DFT results

With PBEsol, we obtain for TaW3B4 [Pmm2] a bulk modulus B of 345 GPa. Experiment gives Ta0.25W0.75B (alloy, Cmcm) a bulk modulus of 340 GPa (radial X-ray diffraction in a diamond-anvil cell).

With band alignment (HSE06, as a correction to r²SCAN), we obtain for the (100) facet of neodymium orthoferrite perovskite (remark: 4f levels left out) a conduction-band discontinuity ΔE_C with respect to InP (HSE06 hybrid functional) of 1.12 eV, a hole barrier height Φ_h from InP (HSE06) of 1.15 eV and a HSE06 limiting barrier height from InP at the most stable surface of 1.12 eV.

Calculations on Sr3(BO3)P [#194] with an estimate of Ce³⁺'s light (r²SCAN+U ΔSCF and a learned potential's force constants) yield an estimated Stokes shift of the Ce³⁺ emission of 0.11 eV and an estimated FWHM of each of the two Ce³⁺ emission bands at 300 K of 133 meV.

Calculations on the (21-30) surface of RaTaS3 [P63/mmc] with r²SCAN+rVV10 yield a γ_surf of 0.54 J m-2.

With r²SCAN+U, we obtain for Ca3PbFe12Ti16O48 [R3] a largest local moment of 3.44 μB, a saturation magnetic polarisation J_s of 0.67 T and an energy of the lowest non-ferromagnetic order relative to the ferromagnetic state of 1 meV per magnetic atom.

Calculations on the (010) facet of Mg2HgS3 [#43] with LDA yield an ionization potential (IP) of 6.47 eV.

With an optimally tuned hybrid with spin-orbit coupling, we obtain for AgCu2PS4 [#31] a calculated E_g of 2.64 eV.

Calculations on the (310) surface of MgCr2O4 [Fd-3m] with r²SCAN+U (remark: may be polar) yield a γ_surf of 2.08 J m-2.

Calculations on the (301) facet of Nb4CrSi3 [#140] with r2SCAN yield a work function φ of 4.08 eV.

Calculations on Cs4RhO5 [P21/m] with r2SCAN yield an energy relative to competing phases of 33 meV per atom.

With r²SCAN+rVV10, we obtain for anti-Ruddlesden–Popper Ba4As2O a modulus of elasticity in shear of 25 GPa and an E-modulus of 62 GPa.

With r2SCAN, we obtain for the (132) facet of ScTi4N6 [#63] a work function φ of 2.66 eV.

With r²SCAN+rVV10, we obtain for HoBiSe3 [Pnma] a modulus of elasticity in shear of 25 GPa and an E-modulus of 63 GPa.

Calculations on ammonia borane [#36] with r²SCAN+rVV10 yield a modulus of elasticity in shear of 6 GPa and an E-modulus of 16 GPa.

Calculations on K2FeF5 [#12] with r²SCAN+U yield a volume of 14.9 Å³ per atom. Experimentally, it has a volume of 15.10 Å³/atom (296 K, diffraction).

With HSE06, we obtain for Zn3SeS2 [Cc] a calculated smallest direct band-gap energy E_g,dir of 3.05 eV and a calculated SOC-corrected band gap of 2.98 eV.